First-principles data

Crystal  Symmetry  System  Functional  Remark  Calculated band gap [eV]  expt.
Ba3CuIn  C2/m, No. 12  -  HSE06  -  0.00  -
Sc2Zr2O7  C2/m, No. 12  (110) slab, t_film = 5.3 Å  PBEsol  -  3.71  -
Cu2Al3  Fmmm, No. 69  -  rev-vdW-DF2  -  0.00  -
AuSbTe  C2/c, No. 15  (110) slab, t_film = 4.2 Å  HSE12  -  1.26  -
Cu4Mg2SiGeS8  Amm2, No. 38  -  HSE06  -  2.41  -
Ruddlesden-Popper Sr2SnO4  I4/mmm  -  r2SCAN-L  -  3.21  Sr2SnO4 (Cmce): optical gap = 4.6 eV (roughly, at an unstated temperature, by optical absorption)
TlCu3Se2  C2/m, No. 12  (100) slab, t_film = 13.8 Å  HSE06  -  0.95  -
NbVAu  Cmmm, No. 65  -  HSE12  -  0.00  -
ZrTiZnGa  I-4m2, No. 119  (100) slab, t_film = 8.3 Å  LDA  -  0.00  -
Ti2WNi  P4/mmm, No. 123  (110) slab, t_film = 8.8 Å  HSE06  -  0.00  -
In2TeS4  I4/m, No. 87  (100) slab, t_film = 3.6 Å  HSE06  doubtful: the run may have ended in a false, metastable or unconverged electronic or spin state  0.00  -
TlSbO4  Cmmm  (100) surface, 10.3 Å film  MS2  -  0.00  -
barium hexafluorozirconate  Cmme, No. 67  (110) slab, t_film = 15.8 Å  HSE06  -  8.56  -
Pd3AgTe  P21/m, No. 11  (010) slab, t_film = 7.1 Å  r2SCAN  -  0.00  -
Y3Pt2Ni  -  (110)-oriented slab, thickness ≈ 12 Å, indexed as {110} in the underlying cubic cell, Au substituted for the outermost Pt  HSE03  -  0.00  -
Zr8NO2  -  (10-10)-oriented slab, with a thickness of about 12 Å, orientation given in the ordered crystal's own axes  HSEsol  -  0.00  -
Ni10HgAu  C2/m, No. 12  -  AM05  -  0.00  -
Au3CuIn  P21/c  (001) surface, 12.5 Å film  PBEsol  -  0.00  -
Mn2Co3Ge  P-3m1, No. 164  (10-10) slab, t_film = 6.9 Å  PBEsol  -  0.00  -
HfPt7  I4/mmm, No. 139  (100) slab, t_film = 9.9 Å  r2SCAN  -  0.00  -
WRh2Co  Ama2, No. 40  (010) slab, t_film = 9.2 Å  optB88-vdW  -  0.00  -
Au4C6Se5S  P1, No. 1  -  HSE06  -  0.15  -
Y2CF2  P-3m1, No. 164  (11-20) slab, t_film = 10.9 Å  HSE06  -  1.84  -
Ca3Au3PSb2  P-62m, No. 189  -  PBEsol  -  0.00  -
HfSeHBr  R3m, No. 160  2D slab, 3-layer slab  HSE06+D3(BJ)  -  0.36  -
Ti3Ni2Al  P4/mmm  -  HSEsol  -  0.00  -
MoCo2Al  P4/mmm, No. 123  (110) slab, t_film = 3.8 Å  HISS  -  0.00  -
Ti4AuC2As  P-6m2, No. 187  (11-20) slab, t_film = 7.7 Å  HSE06  -  0.00  -
Ca2CuGe2  C2/m  (010) surface, 4.3 Å film  PBEsol  -  0.00  -
Sb5Se5S2  C2/m, No. 12  (100) slab, t_film = 19.7 Å  HSE06  -  0.00  -
MnFeAl2  -  (110) film, about 8 Å thick, with Ru for the outermost Fe  PBEsol  -  0.00  -
rubidium silver bismuth chloride  I4/m, No. 87  -  HISS  -  3.75  -